First-principles data

At the WC level, CdZn4O5 (I-4, no. 82) shows an electron effective mass of 0.09 m_e. At the r2SCAN+rVV10 level, the (100) surface of MgNi5 (Cmmm) (10.7 Å film) shows a DOS near E_F (about ±0.2 eV) of 0.981 states/eV per atom, a spin polarisation near the Fermi level of -69.69 % and a maximum atom-resolved spin moment of 0.850 μB. According to r2SCAN+D3(BJ)-ATM, the (100) facet of MgZnO2 (P-4m2, no. 115) (slab thickness = 8.1 Å) has a calculated band gap of 2.44 eV. When Mg0.5Zn0.5O (alloy) is measured, the band gap is 4.5 eV (film). At the r2SCAN+SOC level, neutral carbon at an interstitial site in Nb2MoSi2 (P4/mbm, no. 127) (supercell size: 30 atoms, reference: pure elements) (remark: doubtful: it includes the strain energy of another functional's geometry) shows an E_form of 0.72 eV. According to WC, Sr4Pb4S4Te3Se (R3m, no. 160) (remark: doubtful: it includes the strain energy of another functional's geometry) has a mixing enthalpy with respect to R3m SrPbSSe and R3m SrPbSTe of 8.971 meV/atom. At the HSE06 level, a neutral zinc antisite on the tungsten site (site 1 of 3) in MgZn3W4O16 (P2, no. 3) (cell size N_atoms = 24) shows a calculated largest spacing between adjacent energy levels near the Fermi level of 1.743 eV, a calculated ε(lowest unoccupied) − ε(highest occupied) of 0.821 eV, a total magnetic moment per cell of 4 μB and a maximum atom-resolved spin moment of 0.916 μB. At the PBEsol level, a neutral nickel vacancy defect (site 4 of 4) in Pd3Ni7 (C2/m, no. 12) (cell size N_atoms = 30) shows a DOS near E_F (about ±0.4 eV) of 1.486 states/eV per atom, a spin polarisation near the Fermi level of -61.89 % and a maximum atom-resolved spin moment of 0.788 μB. At the HSE06 level, the (101) facet of ZrCo2Ni4 (I4/mmm, no. 139) (slab thickness = 3.7 Å) (remark: doubtful) shows a WF of 4.43 eV. At the PBEsol level, Ti2NbIn (Fm-3m, no. 225) shows a ΔE_f of -0.14 eV/atom. According to PBEsol, Hg2MgZnSe4 (I-4, no. 82) has a calculated band gap of 0.36 eV. At the HSE06 level, Nb5Pd4As4 (I4/m, no. 87) shows a calculated band gap of 0.00 eV. At the HSE12 level, the (010) surface of Ba2GeNAs (P21/m) (6.3 Å film) shows a calculated band gap of 0.85 eV. According to r2SCAN, the (110) facet of IrIn2 (Fm-3m, no. 225) (slab thickness = 4.5 Å) has an avg. NN distance r_NN of 2.645 Å, a film thickness (nucleus to nucleus) of 2.341 Å and a shortest interatomic distance d_min of 2.645 Å. According to PBEsol, IrCuAl2 (Cmme) has a ΔE_f of -0.67 eV/atom. According to PBEsol, Zn substituting for Al in AlNbO4 (P2/c) (1 in 8) has a total magnetic moment per cell of 0.972 μB and a maximum atom-resolved spin moment of 0.070 μB. At the PBEsol level, germania (Pnma, no. 62) (remark: doubtful: it relaxed to a cell whose proportions differ from the given one's by over 8%) shows a volume of 12.1 Å³/atom. In experiments on GeO2 (P42/mnm), the volume is 9.22 Å³/atom (diffraction). According to PET-OMat-S (machine-learned potential), Cd4PbSn3S8 (Pmm2, no. 25) has a highest zone-center phonon frequency of the computed cell of 245.5 cm-1 and a mixing enthalpy with respect to Pmm2 Pb5Sn3S8 and Pmm2 Cd5Sn3S8 of 4.248 meV/atom. At the r2SCAN level, the (11-20) facet of RbTlS (P3m1, no. 156) (slab thickness = 8.6 Å) shows a calculated band gap of 2.02 eV. At the PBEsol level, phosphorus on the selenium site in CaLaSe2 (I41/amd, no. 141) (1 in every 16 substituted) shows a substitutional energy of 0.75 eV. According to HSE06, silver on the nickel site in ZrNi2Si2 (I4/mmm, no. 139) (1 in every 10 substituted) has a DOS near E_F (about ±0.4 eV) of 0.356 states/eV per atom. According to HSE06+D3(BJ), iridium on the vanadium site (4-fold site) in β-vanadium(V) oxide (1 in every 8 substituted) has a calculated largest spacing between adjacent energy levels near the Fermi level of 1.451 eV, a calculated ε(lowest unoccupied) − ε(highest occupied) of 1.451 eV, a total magnetic moment per cell of 2 μB and a maximum atom-resolved spin moment of 0.831 μB. Measurements on undoped V2O5 (Pmmn) find a band gap of 2.23 eV. According to rev-vdW-DF2, an atomically thin sheet of cadmium chloride (R-3m, no. 166) (5-layer) has an energy of cleavage of 0.20 J/m2. At the r2SCAN level, Mg8Zn2S8TeSe (Cm, no. 8) shows an orientationally averaged effective hole mass (harmonic average) of 0.392 m_e and a mixing enthalpy with respect to R3m Mg4ZnS4Se and R3m Mg4ZnS4Te of 0.370 meV/atom. According to rev-vdW-DF2, tantalum on the zirconium site in HfZr2TiSi8 (Amm2, no. 38) (1 in every 8 substituted) has a DOS near E_F (about ±0.4 eV) of 0.307 states/eV per atom. At the r2SCAN+D3(BJ) level, a neutral indium antisite on the zirconium site in Zr4InGe (P4/mcc, no. 124) (supercell size: 24 atoms, reference: pure elements) shows an E_form of 0.92 eV. At the PBEsol level, the (11-20) facet of indium bismuthide (P-6m2, no. 187) (slab thickness = 5.1 Å) (remark: doubtful) shows a DOS near E_F (about ±0.2 eV) of 0.597 states/eV per atom. At the PBEsol level, chlorine on the fluorine site (5-fold site) in FrRbMnF5 (Pmmm, no. 47) (1 in every 20 substituted) shows a total magnetic moment per cell of 0.000 μB and a maximum atom-resolved spin moment of 3.274 μB. According to r2SCAN, boron on the germanium site in Tl2GeSe3 (P-1, no. 2) (1 in every 6 substituted) has a unit-cell edge length a of 6.890 Å, a unit-cell edge length b of 6.961 Å, a c-axis length of 8.782 Å, an average bond length at the dopant site (4 nearest neighbors) of 2.091 Å and a lattice volume change on a per-atom basis of -3.365 %. At the SG4 level, Mg2In4Ga (P1, no. 1) shows a DOS near E_F (about ±0.4 eV) of 0.412 states/eV per atom. At the AM05 level, a neutral zinc vacancy defect in RhCoZnAl (F-43m, no. 216) (cell size N_atoms = 32) shows a DOS near E_F (about ±0.4 eV) of 0.906 states/eV per atom. According to r2SCAN, hafnium on the titanium site (site 2 of 2) in TiTaRu2 (Cmmm, no. 65) (1 in every 6 substituted) has a unit-cell edge length a of 6.260 Å, a unit-cell edge length b of 18.75 Å, a c-axis length of 3.121 Å, an average bond length at the dopant site (8 nearest neighbors) of 2.724 Å and a lattice volume change on a per-atom basis of 1.388 %. At the LDA level, lead on the tin site in CdSnPSb (P1, no. 1) (1 in every 10 substituted) shows a substitutional energy of 0.43 eV.